Computed values

According to PBEsol, Al1 Ga3 Hf4 in No. 47 has a density of states within about 0.2 eV of the Fermi level of 0.701 states/eV per atom. According to PBEsol, rock-salt ThC in No. 225 has a density of states within about 0.2 eV of the Fermi level of 0.528 states/eV per atom, a mean Fermi velocity of 4.368 10⁵ m/s, a shear modulus (Hill average) of 76.14 GPa, a Young's modulus (Hill average) of 193.8 GPa, an elastic constant C11 of 239.1 GPa and an elastic constant C12 of 93.29 GPa. According to PBEsol+D3(BJ), CuO in P42/mmc (+1.5% biaxial strain in the (001) plane) has a density of states within about 0.2 eV of the Fermi level of 0.546 states/eV per atom and a mean Fermi velocity of 3.061 10⁵ m/s. According to optB86b-vdW, P1 W1 in No. 194 (at 2.5 GPa, starting from the wurtzite structure) has a density of states within about 0.2 eV of the Fermi level of 0.948 states/eV per atom, a mean Fermi velocity of 4.115 10⁵ m/s and an enthalpy relative to the WC type structure of 795.8 meV/atom. At the PBE level, C2 Ta1 Ti1 in No. 166 shows a density of states within about 0.2 eV of the Fermi level of 0.302 states/eV per atom and a mean Fermi velocity of 6.634 10⁵ m/s. At the PBEsol level, Ca1 In2 Si2 in No. 99 ([001] axis strained by +1.5%, remaining dimensions unchanged) shows a density of states within about 0.2 eV of the Fermi level of 0.166 states/eV per atom, an energy relative to the unstrained cell of 0.856 meV/atom and a uniaxial stress, positive in tension of 0.914 GPa. According to PBEsol, NiRu2Co in P-6m2 has a density of states within about 0.2 eV of the Fermi level of 1.073 states/eV per atom, a mean Fermi velocity of 3.493 10⁵ m/s, a spin polarisation near the Fermi level of 5.90 %, a largest spin moment on one atom of 0.947 μB, a Drude plasma energy (mean over directions) of 6.297 eV and a Drude plasma energy (in the basal plane) of 7.026 eV. At the PBEsol level, cubic Laves phase YAl₂ ((001) biaxial strain, ε = +1%) shows a density of states within about 0.2 eV of the Fermi level of 0.596 states/eV per atom, an energy relative to the unstrained cell of 2.297 meV/atom and a mean in-plane stress, positive in tension of 1.960 GPa. According to PBEsol, Ag2 Au1 Sn3 in No. 42 (remark: doubtful) has a density of states within about 0.2 eV of the Fermi level of 0.352 states/eV per atom. According to PBEsol, InGaTe2 in R-3m has a density of states within about 0.2 eV of the Fermi level of 0.418 states/eV per atom, a mean Fermi velocity of 9.363 10⁵ m/s, a Drude plasma energy (mean over directions) of 6.602 eV, a Drude plasma energy (in the basal plane) of 6.677 eV, a Drude plasma energy (along c) of 6.450 eV and a resistivity times mean free path, ρλ (mean over directions) of 12.08 10⁻¹⁶ Ω m². At the LDA level, TaMo2 in Fmmm (on the lattice of WMo2) shows a density of states within about 0.2 eV of the Fermi level of 0.513 states/eV per atom and a mean Fermi velocity of 7.797 10⁵ m/s. At the PBE level, K2TaBiO6 in P4/mmm (on the lattice of K2TaNbO6) (remark: doubtful) shows a density of states within about 0.2 eV of the Fermi level of 0.110 states/eV per atom. According to PW91, CoPdSi2 in P21 (+2.4% uniaxial strain along [100], other dimensions held) has a density of states within about 0.2 eV of the Fermi level of 0.435 states/eV per atom. At the SCAN level, As2 Ga1 Tl1 in No. 123 (remark: doubtful: it relaxed to a cell whose proportions differ from the given one's by over 8%) shows a density of states within about 0.2 eV of the Fermi level of 0.374 states/eV per atom and a mean Fermi velocity of 8.748 10⁵ m/s. At the AM05 level, V₂GaN MAX phase (-1% axial strain in the [0001] direction) shows a density of states within about 0.2 eV of the Fermi level of 0.759 states/eV per atom. At the r2SCAN level, Ga2PCl in R-3m shows a density of states within about 0.2 eV of the Fermi level of 0.316 states/eV per atom. According to PBEsol, Hf1 Ni1 Si2 in No. 51 (keeping the HfPtSi₂ lattice) has a density of states within about 0.2 eV of the Fermi level of 0.454 states/eV per atom. At the PBE level, Mo1 Ru1 in No. 156 (keeping the RuNi lattice) shows a density of states within about 0.2 eV of the Fermi level of 0.880 states/eV per atom, a Drude plasma energy (mean over directions) of 7.251 eV, a Drude plasma energy (in the basal plane) of 7.862 eV, a Drude plasma energy (along c) of 5.841 eV, a resistivity times mean free path, ρλ (mean over directions) of 5.516 10⁻¹⁶ Ω m² and a resistivity times mean free path, ρλ (in the basal plane) of 4.635 10⁻¹⁶ Ω m². According to LDA, Cd3 S2 Sn1 Te2 in No. 123 (at 2 gigapascals) has a density of states within about 0.2 eV of the Fermi level of 0.209 states/eV per atom. At the PBE level, L10 AuPd (remark: doubtful) shows a density of states within about 0.2 eV of the Fermi level of 0.669 states/eV per atom and a mean Fermi velocity of 5.046 10⁵ m/s. According to LAK, Bi1 O3 Ru1 in No. 161 (+4.5% shear deformation between [0001] and [11̄00]) has a density of states within about 0.2 eV of the Fermi level of 0.616 states/eV per atom. At the PBE+D3(BJ) level, In2 Sb2 Se1 Te5 in No. 8 (keeping the Bi₂Sb₂SeTe₅ lattice) (remark: doubtful) shows a density of states within about 0.2 eV of the Fermi level of 0.246 states/eV per atom. According to revPBE, Al1 C1 Gd3 in No. 221 ((001) biaxial strain, ε = +1%) has a density of states within about 0.2 eV of the Fermi level of 0.512 states/eV per atom, a spin polarisation near the Fermi level of -27.45 % and a largest spin moment on one atom of 7.211 μB. At the PBEsol level, La1 Pt5 in No. 191 shows a density of states within about 0.2 eV of the Fermi level of 0.721 states/eV per atom. According to LDA, Ca4 Cd1 Li2 Zn1 in No. 166 ((0001) biaxial strain, ε = +3%) has a density of states within about 0.2 eV of the Fermi level of 0.974 states/eV per atom, an energy relative to the unstrained cell of 8.986 meV/atom and a mean in-plane stress, positive in tension of 1.875 GPa. At the PBE level, WC-type NbN ((0001) biaxial strain, ε = +1%) shows a density of states within about 0.2 eV of the Fermi level of 0.121 states/eV per atom, an energy relative to the unstrained cell of 4.654 meV/atom and a mean in-plane stress, positive in tension of 6.963 GPa. At the PW91 level, a sheet of Cr3 Se4 shows a density of states within about 0.2 eV of the Fermi level of 0.514 states/eV per atom, a spin polarisation near the Fermi level of 81.94 % and a largest spin moment on one atom of 3.484 μB. At the PBE level, hcp Cu in P63/mmc shows a density of states within about 0.2 eV of the Fermi level of 0.326 states/eV per atom and a mean Fermi velocity of 9.957 10⁵ m/s. At the PBEsol level, Al3 Co1 in No. 123 shows a density of states within about 0.2 eV of the Fermi level of 0.456 states/eV per atom and a mean Fermi velocity of 5.710 10⁵ m/s. Experiment gives Fe1 Ni3 (Pm-3m) an ordered moment of 2.97 μB (for Fe, neutron diffraction). At the PBE level, Fe1 Ni3 in No. 65 shows a density of states within about 0.2 eV of the Fermi level of 1.020 states/eV per atom, a spin polarisation near the Fermi level of -68.46 % and a largest spin moment on one atom of 2.674 μB. According to WC, C3 Hf2 N1 Zr2 in No. 166 ((101̄0) biaxial strain, ε = -0.8%) has a density of states within about 0.2 eV of the Fermi level of 0.167 states/eV per atom. According to PBEsol, Cu3 Ni1 Ru1 in No. 107 ((110) biaxial strain, ε = -0.8%) has a density of states within about 0.2 eV of the Fermi level of 0.999 states/eV per atom, an energy relative to the unstrained cell of 1.140 meV/atom and a mean in-plane stress, positive in tension of -1.812 GPa.